Formula	Symmetry	System	Theory	Result	lab value
C28H18N6	P-1	-	rVV10	formation energy from the elements 0.00 eV per atom	-
Hf3In	P63/mmc	-	r2SCAN	calculated bandgap energy 0.00 eV	-
GaSe	Fm-3m	-	HSE06	mean density of states in a window of roughly ±0.2 eV centred on E$_F$ 0.393 states/eV per atom; average Fermi velocity 10.05 10⁵ m/s	-
KUF$_6$	R$\bar{3}$	-	r2SCAN	formation energy from the elements -3.70 eV per atom	KUF6 (C2/m): formation enthalpy = -2715 kJ/mol (298.15 K, solution calorimetry)
LaPdSn$_2$	Pnma	-	r2SCAN	ρ$_{calc}$ 8.155 g/cc; average nearest-neighbor distance 2.835 angstrom; a-axis length 8.511 angstrom; lattice parameter b 7.448 angstrom; unit-cell edge length c 6.203 angstrom; average distance from the La site to its 17 nearest neighbors 3.616 angstrom	-
CrNi$_6$Sb	P4/mmm	+1.6% uniaxial strain along [110]	r²SCAN-L	mean density of states in a window of roughly ±0.2 eV centred on E$_F$ 0.947 states/eV per atom; spin polarisation of the electronic states near the Fermi level 37.90 %; maximum site-projected spin moment 2.272 Bohr magnetons	-
SrMg$_2$Ti$_2$O$_7$	Cm	Cm order with 50% unlike pairs	HSE06	formation energy from the elements -3.03 eV per atom	-
fergusonite LuNbO$_4$	C2/c	+1% uniaxial strain along [010]	PBEsol	calculated lowest direct bandgap 3.669 eV	-
Fe$_7$Co$_9$	I4/mmm	-	PBEsol+DMFT	maximum dynamically screened moment of a d shell in the paramagnetic state 1.759 Bohr magnetons; instantaneous d-shell moment (maximum over sites) 2.362 Bohr magnetons; quasiparticle mass enhancement 3.150	-
RhPdNi$_2$Si$_2$	P4mm	-	PET-OMat-S (machine-learned potential)	modulus of rigidity (Hill average) 80.19 GPa; E$_{VRH}$ 211.8 GPa; C11 245.0 GPa; C12 167.5 GPa; C13 152.0 GPa; C33 357.3 GPa	-
Al$_5$Ga$_3$As$_8$	Pmm2	-	HSE06	calculated bandgap energy 1.93 eV	-
SiSSe	P21/c	+2% uniaxial strain along [001]	rev-vdW-DF2	mean atomic volume 25.1 A^3/atom	-